{"compound": "InAl3PAs3", "space_group": "Pmm2", "system": "-2.4% uniaxial strain along [001]", "method": "DFT (PBEsol)", "volume [Å³ per atom]": 23.3}
{"compound": "Na2Se4SiZn", "space_group": "I-4", "system": "at p = 6 GPa", "method": "hybrid DFT (HSE06)", "volume [Å³ per atom]": 21.7}
{"compound": "MoReS2Te2", "space_group": "Imm2", "system": "+1.6% isotropic strain within the (001) plane", "method": "SevenNet-0 (machine-learned potential)", "volume [Å³ per atom]": 23.1}
{"compound": "hexagonal LiO", "space_group": "P63/mmc", "system": "-3% biaxial strain in the (10-10) plane", "lab value": "unstrained LiO (P63/mmc): volume 8.47 Å³/atom (diffraction)", "method": "DFT (r2SCAN)", "volume [Å³ per atom]": 7.5}
{"compound": "Ga4InN2P2Sb", "space_group": "Cm", "system": "at p = 7.5 GPa", "method": "DFT (r2SCAN)", "volume [Å³ per atom]": 17.4}
{"compound": "Be8CoIrAl2", "space_group": "P-4m2", "method": "PET-MAD-S 1.6 (machine-learned potential)", "volume [Å³ per atom]": 9.1}
{"compound": "Pd3Si", "space_group": "Pm-3m", "method": "MACE-MPA-0 (machine-learned potential)", "volume [Å³ per atom]": 14.6}
{"compound": "K2CdTiO4", "space_group": "I-4", "method": "DFT (PBEsol)", "volume [Å³ per atom]": 17.3}
{"compound": "TiSnTaS6", "space_group": "P3m1", "system": "-0.5% uniaxial strain along [11-20]", "method": "HSE06+D3(BJ)", "volume [Å³ per atom]": 19.2}
{"compound": "SSnTe", "space_group": "P-6m2", "method": "r2SCAN+rVV10", "volume [Å³ per atom]": 26.5}
{"compound": "Ca6MoO18W3", "space_group": "R3", "method": "DFT (r2SCAN)", "volume [Å³ per atom]": 14.1}
{"compound": "Al2F8Hf", "space_group": "C2/m", "system": "+1% isotropic strain within the (010) plane", "method": "DFT (PBEsol)", "volume [Å³ per atom]": 13.9}
{"compound": "Br10CsP2Rb3", "space_group": "Pmm2", "system": "at p = 1 GPa", "method": "DFT (PBEsol)", "volume [Å³ per atom]": 32.7}
{"compound": "Ga2Ru3Ta3", "space_group": "R3m", "method": "hybrid DFT (HSE06)", "volume [Å³ per atom]": 15.2}
{"compound": "CoCr13Ir2", "space_group": "P4/mmm", "method": "DFT (PBEsol)", "remark": "doubtful", "volume [Å³ per atom]": 11.7}
{"compound": "Al4CO4", "space_group": "Cmc21", "lab value": "volume 12.46 Å³/atom (diffraction)", "method": "DFT (r2SCAN)", "volume [Å³ per atom]": 12.4}
{"compound": "AgAl4Na2Pd3", "space_group": "P-4m2", "method": "PET-OMAD-S (machine-learned potential)", "remark": "doubtful: it relaxed to a cell whose proportions differ from the given one's by over 8%", "volume [Å³ per atom]": 18.4}
{"compound": "A15 W", "lab value": "volume 16.42 Å³/atom (diffraction)", "method": "MACE-MPA-0 (machine-learned potential)", "volume [Å³ per atom]": 16.2}
{"compound": "ZrTiGe", "space_group": "P-62m", "system": "at 15 GPa", "method": "DFT (r2SCAN)", "volume [Å³ per atom]": 16.9}
{"compound": "C6H11NO2", "space_group": "P-1", "system": "uniaxial [010] strain of +1.5%", "lab value": "unstrained C6H11NO2 (P-1): volume 8.07 Å³/atom (293 K, diffraction)", "method": "r2SCAN+D3(BJ)-ATM", "volume [Å³ per atom]": 7.7}
{"compound": "BaCaO6Ti2", "space_group": "Pmm2", "system": "+1.2% isotropic strain within the (100) plane", "method": "MACE-MPA-0 (machine-learned potential)", "volume [Å³ per atom]": 12.9}
{"compound": "AgScZn6", "space_group": "Cmmm", "system": "ordered, space group Cmmm", "method": "PET-OMat-S (machine-learned potential)", "volume [Å³ per atom]": 16.4}
{"compound": "InAlSbAs", "space_group": "P3m1", "method": "hybrid DFT (HSE06)", "volume [Å³ per atom]": 28.8}
{"compound": "Al4NP2Sb", "space_group": "Pm", "method": "DFT (PBEsol)", "volume [Å³ per atom]": 19.0}
{"compound": "BGa4P5", "space_group": "R3m", "method": "r2SCAN+D3(BJ)", "volume [Å³ per atom]": 18.3}
{"compound": "LuN2Y", "space_group": "P-3m1", "system": "+2.4% isotropic strain within the (0001) plane", "method": "DFT (r2SCAN)", "volume [Å³ per atom]": 14.6}
{"compound": "TiNb11", "space_group": "Immm", "method": "PET-OMat-S (machine-learned potential)", "volume [Å³ per atom]": 18.2}
{"compound": "CaNb2In4", "space_group": "I4/mmm", "method": "hybrid DFT (HSE06)", "volume [Å³ per atom]": 22.2}
{"compound": "vysotskite (PdS)", "system": "uniaxial [100] strain of -1.2%", "lab value": "unstrained PdS (P42/m): volume 17.07 Å³/atom (diffraction)", "method": "hybrid DFT (HSE06)", "volume [Å³ per atom]": 17.1}
{"compound": "Ge3NiPd3Ti2", "space_group": "Amm2", "method": "SevenNet-l3i5 (machine-learned potential)", "volume [Å³ per atom]": 15.4}
{"compound": "Fe2Mn3Ni2", "space_group": "R3m", "method": "DFT (r2SCAN)", "volume [Å³ per atom]": 10.3}
{"compound": "In4NSb3", "space_group": "R3m", "method": "hybrid DFT (HSE06)", "volume [Å³ per atom]": 29.9}